r2SCAN meta-GGA predicts that the (101) surface of HfVAs (Pnma) has a work function of 3.8 eV.

a hydrogen-like model (on r²SCAN's band mass) gives interstitial Na in CuGaOS (P21/c) (remark: a hydrogen-like estimate) a defect's donor level, below the conduction-band bottom of 0.03 eV and a defect's deepest level, from the nearer band edge of 0.03 eV.

BEEF-vdW gives tricobalt tetrasulfide (Fd-3m) a volume of 15 Å³ per atom. As measured, it has a volume of 14.91 Å³/atom (diffraction).

r2SCAN meta-GGA predicts that CaGe4O9 (C2) has a volume of 12 Å³ per atom.

r2SCAN meta-GGA predicts that Tb16FeP15(100) (Im-3m) has a surface energy of 0.8 J/m².

r2SCAN meta-GGA gives cubic BTO(211) (Pm-3m) an adsorption energy of whole H2 in r2SCAN of -0.08 eV.

r2SCAN meta-GGA gives Fe5Al3B2 (P4/mbm) a shear modulus of 56 GPa and a Young's modulus of 150 GPa.

r2SCAN meta-GGA predicts that SrAu3In3(012) (Pmmn) has a surface energy of 0.8 J/m².

HSE06+D3 predicts that SiS2 (P42/nmc) has a net moment of 0.0 μB per atom.

a calculation of effective masses (r²SCAN on HSE06's structure, without spin-orbit coupling) predicts that Zn3SeS2 (Cc) has a distance from the electrons' edge to the other spin's of 0.00 eV, an electrons' distance to the next band at their edge of 1.19 eV, a holes' least distance to the next band, among the states near their edge of 0.00 eV, a hole mass in the lightest direction of 0.51 mₑ, a hole mass in the heaviest direction of 1.04 mₑ and a distance from the holes' edge to the other spin's of 0.00 eV.

r2SCAN meta-GGA predicts that BiV47N24 (Cm) has an energy of formation of -1.0 eV per atom.

RPBE predicts that ZrNi4In(100) (F-43m) (remark: on (100), N next to Zr, H to Ni) has an energy of NH3's fragments side by side in RPBE of -1.20 eV.

r2SCAN meta-GGA gives Zr6AuIn (Pm-3) a bulk modulus of 112 GPa.

HSE06 hybrid DFT gives Mg2Sn2AsP3 (C2) a theoretical band gap of 1.9 eV.

r2SCAN meta-GGA gives ZrPd2Al5 (I4/mmm) an energy of formation of -0.7 eV per atom.

r2SCAN meta-GGA predicts that BaPdHf7O16(1-20) (P1) (remark: may be polar) has a surface energy of 1.0 J/m².

r2SCAN meta-GGA gives Mg2CuZn (Cmcm) a mean energy of a set of vacancies of 0.99 eV.

HSEsol gives Mg7Hg8SnSi16As32 (I-4) a volume of 23 Å³ per atom.

r²SCAN+rVV10 gives the (102) surface of ZnIn2GeN4 (I-42m) an ionization potential of 5.3 eV.

DFT (PBEsol) predicts that platinum monoboride (R-3m) has an energy of formation of -0.2 eV per atom.

r2SCAN meta-GGA predicts that Ca4Fe9O17 (C2) has a bulk modulus of 153 GPa.

r2SCAN meta-GGA predicts that SmNb2N4 (Pnma) has a bulk modulus of 218 GPa.

r²SCAN+rVV10 predicts that Ca4MgAl2Si3O14 (P1) has a volume of 12 Å³ per atom.

r²SCAN+D4 gives SbTe5 (P2/m) a density of 6.62 g/cm³, an energy above competing phases of 75 meV/atom and a states at Fermi level of 0.42 per eV per atom.

r2SCAN meta-GGA predicts that MnFeAl (P4/nmm) has an elongation of the equilibrium shape of 1.05, a flatness of the equilibrium shape of 1, a share of the equilibrium shape on its main form of face of 39 %, a mean surface energy of the equilibrium shape of 1.79 J/m², a formation energy of a 5 nm particle of 0.004 eV per atom and a sphericity of the equilibrium shape of 0.94.

r2SCAN meta-GGA predicts that Co2Ni14Si16C (P1) (no spin) has an energy of formation of -0.4 eV per atom.

evGW0 from r²SCAN predicts that Mg2TeO5 (C2/c) has a least direct gap by evGW0 of 6.00 eV.

r2SCAN meta-GGA gives Ca3Pd3Hg (Cmcm) a volume of 23 Å³ per atom.

the study of doping limits (r²SCAN+rVV10, against HSE06's band edges) gives MgHg2CdSe4 (I-42m) a n-type doping limit below the conduction-band bottom of -0.43 eV and a p-type doping limit above the valence-band top of 0.18 eV.

r2SCAN meta-GGA predicts that Sc5N4(10-14) (R-3m) has a surface energy of 1.8 J/m².

DD-r²SCANH with spin-orbit coupling predicts that Zn3BeS4 (R3m) has a theoretical band gap of 4.4 eV.

the study of a defect in HSE06 (in r²SCAN's lattice) predicts that an interstitial Ni atom (Ni_i) in wurtzite-stannite Cu2HgGeS4 (Pmn21) has a defect's donor level by HSE06, below the conduction-band bottom of 0.33 eV and a defect's deepest level by HSE06, from the nearer band edge of 0.33 eV.